DFT-LDA gives La2GaAlSe6 (P4/mmm, No. 123) a calculated VBM–CBM gap of 0.00 eV.
DFT (PBE) gives CsAu2Cl3 (Cmcm, No. 63) a conduction-band effective mass of 0.70 m_e.
DFT (PBE) predicts that PtNi2 (C2/m, No. 12) has a net spin moment of 0.58 μB per atom.
LDA+U gives AuSbV2O7 (C2) (-1.5% biaxial strain in the (001) plane) (remark: doubtful) a conduction-band effective mass of 1.87 m_e.
PET-OMat-S (machine-learned potential) predicts that ZnGe2SnTe5 (P3m1, No. 156) (remark: doubtful: it includes the strain energy of another functional's geometry) has an enthalpy of formation of -0.13 eV per atom.
As measured, GaAs (F-43m) has a highest zone-centre phonon of 267.5 cm⁻¹ (zone-centre TO phonon). revPBE gives zinc-blende GaAs (remark: without LO-TO splitting) a highest phonon wavenumber at q = 0 (without LO–TO splitting) of 251 cm^-1.
PET-OMAD-S (machine-learned potential) predicts that In4N3P (P-43m, No. 215) (remark: without LO-TO splitting) has a highest phonon wavenumber at q = 0 (without LO–TO splitting) of 490 cm^-1.
DFT (PBE) predicts that Ge2SnTiO6 (Pmm2, No. 25) has a conduction-band effective mass of 0.47 m_e.
rev-vdW-DF2 predicts that WRe3Te8 (Imm2, No. 44) has an enthalpy of formation of 0.13 eV per atom.
DFT (PBEsol) predicts that ordered Cd0.5Zn0.5O (P3m1, No. 156) (remark: without LO-TO splitting) has a highest phonon wavenumber at q = 0 (without LO–TO splitting) of 535 cm^-1.
HSE06@PBE gives ordered Hf0.5Zr0.5O2 (Pc, No. 7) (external pressure of 16 GPa) a calculated VBM–CBM gap of 6.34 eV.
MACE-MPA-0 (machine-learned potential) predicts that PdRh2O4 (Fd-3m, No. 227) has a mean atomic volume of 12.1 A^3/atom.
PBEsol+D3(BJ) gives HgMg2SeTe2 (I-4m2, No. 119) a mean atomic volume of 30.8 A^3/atom.
As measured, In2O3 (Ia-3) has a volume of 12.94 Å³/atom (diffraction). DFT (PBE) predicts that bixbyite In2O3 (Ia-3, No. 206) has a mean atomic volume of 13.7 A^3/atom.
DFT (PBEsol) predicts that hcp Ir (P63/mmc) (at 5 GPa) (remark: without LO-TO splitting) has a highest phonon wavenumber at q = 0 (without LO–TO splitting) of 221 cm^-1.
PBE+D3 gives Al2AsSb (R3m) (-1.5% biaxial strain in the (0001) plane) (remark: without LO-TO splitting) a highest phonon wavenumber at q = 0 (without LO–TO splitting) of 362 cm^-1.
rigid-ion Morse (force field) gives Co3Al2GeO8 (Imm2, No. 44) a mean atomic volume of 9.8 A^3/atom.
DFT (PBEsol) predicts that ordered TiSe0.5S0.5 (Imm2, No. 44) (ε_biax = +0.75% in the (100) plane) has a calculated VBM–CBM gap of 0.00 eV.
DFT (PBE) gives Cd2BeSeTe2 (P3m1, No. 156) a calculated direct band gap of 0.552 eV.
r2SCAN meta-GGA predicts that Cs2ThF6 (P-62m, No. 189) has an elastic constant C33 of 117.1 GPa, an elastic constant C44 of 13.74 GPa, a polycrystalline Poisson's ratio ν (Hill average) of 0.322, a polycrystalline longitudinal elastic wave velocity v_l of 3.451 km s⁻¹, a v_t (polycrystal) of 1.770 km s⁻¹ and a Debye temperature from elastic constants of 219.8 K.
PET-OMat-S (machine-learned potential) gives TaNbP2 (C2) (remark: without LO-TO splitting) a highest phonon wavenumber at q = 0 (without LO–TO splitting) of 400 cm^-1.
DFT (PBE) gives Na3NbO8 (I-42m, No. 121) an enthalpy of formation of -1.37 eV per atom.
r2SCAN meta-GGA gives Na3ScAs2 (Cmmm) (at 8 GPa) a mean atomic volume of 24.4 A^3/atom.
In experiments on MgY (Pm-3m), the shear modulus is 26.8 GPa (Voigt average from measured stiffnesses), the C11 is 53.3 GPa, the C12 is 36.4 GPa and the C44 is 39 GPa. r2SCAN meta-GGA gives CsCl-type MgY (starting prototype: CsCl) a density of electronic states g(E) within roughly 0.4 eV on either side of the Fermi level of 0.976 states/eV per atom, a shear modulus (VRH average) of 26.79 GPa, an E_VRH of 66.74 GPa, an elastic constant C11 of 59.89 GPa, an elastic constant C12 of 35.67 GPa and an elastic constant C44 of 45.23 GPa.